Formula; Symmetry; System; Method; Remark; Result; experimental value
TiNbN₂; I4₁/amd; -; LDA; doubtful: it includes the strain energy of another functional's geometry; formation energy -2.03 eV per atom; -
clinopyroxene MgGeO₃; C2/c; (001) face, 10.2 Å film; LDA; doubtful: it includes the strain energy of another functional's geometry; surface energy γ 1.30 J m-2; -
ZrNbCN; R3m; (112̄0) face, 4.8 Å film; r²SCAN; -; work function Φ 3.42 eV; -
PbZnPF; P4/nmm; (100) face, 4.0 Å film; HSE06@PBE; -; theoretical electronic band gap 2.24 eV; -
ZnGeN₂; P2₁/c; (010) face, 15.9 Å film; PET-OMat-S (machine-learned potential); -; surface energy γ 1.23 J m-2; -
Y₂AlIn₅; I4/mmm; -; optB88-vdW; -; average DOS within approximately ±0.4 eV of the Fermi level 0.428 states/eV per atom; -
CdTe; -; (110) face, 13.8 Å film; GGA-PBE; -; ionization potential 5.21 eV; ionisation energy 5.8 eV ((110) face)
FeF₂; P4₂/mnm; (001) face, 5.6 Å film; GGA-PBE; "not the ground state; doubtful: it includes the strain energy of another functional's geometry"; surface energy γ 0.40 J m-2; -
GeSi₃; P2/m; (001) face, 13.5 Å film, hydrogen-capped; GGA-PBEsol; -; ionization potential 4.40 eV; -
B13C2; R-3m; -; LDA; -; average DOS within approximately ±0.4 eV of the Fermi level 0.206 states/eV per atom; -
Zn2GeSiN4; P21; -; r²SCAN; -; average distance between Zn and its 4 nearest neighbours 2.045 Å; -
TiO₂; P3₁21; (101̄1) face, 7.8 Å film; GGA-PBEsol; -; E_vac − E_CBM 4.46 eV; TiO2 (rutile, P42/mnm): electron affinity 4 eV (single crystal, derived from Au barrier height, assuming effective mass 9 m0, Au Schottky barrier)
TiMg; Pm-3m; (110) surface, 14.1 Å film; PW91; -; average DOS within approximately ±0.2 eV of the Fermi level 1.385 states/eV per atom; -
NaCl-type SnSe; -; (001) face, 9.0 Å film; r²SCAN; -; surface energy γ 0.26 J m-2; -
LiZrTa; P6₃/mmc; (101̄0) face, 16.5 Å film; r2SCAN+D3(BJ); -; surface energy γ 1.59 J m-2; -
GaAl4P4As; R3m; (11-20) surface, 5.8 Å film; AM05; doubtful: it includes the strain energy of another functional's geometry; surface energy γ 0.95 J m-2; -
Mg₂BeB₂O₆; Pnn2; -; GGA-PBEsol; -; V/N 8.4 Å3/atom; -
δ1-MoN; -; (112̄0) face, 8.6 Å film; GGA-PBE; -; average DOS within approximately ±0.2 eV of the Fermi level 0.632 states/eV per atom; -
Si₃C₂Ge; P3m1; -; GGA-PBEsol; -; "average DOS within approximately ±0.2 eV of the Fermi level 0.178 states/eV per atom; Hill shear modulus 54.17 GPa; Young's modulus (Voigt–Reuss–Hill average) 142.1 GPa; elastic stiffness constant C11 214.2 GPa; elastic stiffness constant C12 26.60 GPa; elastic stiffness constant C13 89.59 GPa"; -
MgCd₃O₄; Pm3̄m; -; GGA-PBEsol; -; "density ρ 7.136 g/cm^3; mean NN distance 2.313 Å; a-axis lattice constant 4.627 Å; average distance between Cd and its 6 nearest neighbours 2.313 Å; average distance between Mg and its 6 nearest neighbours 2.313 Å"; -
TiIrO₄; Cmmm; (010) face, 12.9 Å film; RPBE; -; average DOS within approximately ±0.2 eV of the Fermi level 0.459 states/eV per atom; -
Ag₂AlInCl₈; P1̄; -; GGA-PBE; -; theoretical electronic band gap 1.88 eV; -
InAlAsSb; R3m; (112̄0) face, 4.3 Å film; GGA-PBEsol; -; ionization potential 5.17 eV; -
PbSbO2Br; I4mm; (100) surface, 3.9 Å film; RPBE; -; surface energy γ 0.20 J m-2; -
TiSi; Cmmm; (100) surface, 16.3 Å film; PET-MAD-S 1.6 (machine-learned potential); -; surface energy γ 1.73 J m-2; -
rutile CrO₂; P4₂/mnm; -; GGA-PBEsol; -; V/N 9.3 Å3/atom; volume 9.50 Å³/atom (diffraction)
In₄Te₂SeS; Cm; two-dimensional crystal, 2 layers; PBEsol+D3; -; theoretical electronic band gap 0.66 eV; -
GaHg; P213; (001) surface, 8.6 Å film; GGA-PBE; -; "mean NN distance 2.761 Å; extent of the slab's atomic coordinates along the surface normal 6.454 Å; shortest interatomic contact 2.653 Å"; -
PtNiSe₂; R3m; two-dimensional crystal, 1 layer; LDA; doubtful; work function Φ 5.29 eV; -
GaAl₂Sb₃; P3m1; (112̄0) face, 4.4 Å film; LDA; -; theoretical electronic band gap 1.33 eV; -
GeTe; -; (100) film, about 12 Å thick, with Pb for the outermost Ge; LDA; -; E_vac − E_CBM 3.79 eV; -
GaAlN₂; P4/mmm; (110) face, 4.1 Å film; rSCAN; doubtful: it includes the strain energy of another functional's geometry; surface energy γ 1.27 J m-2; -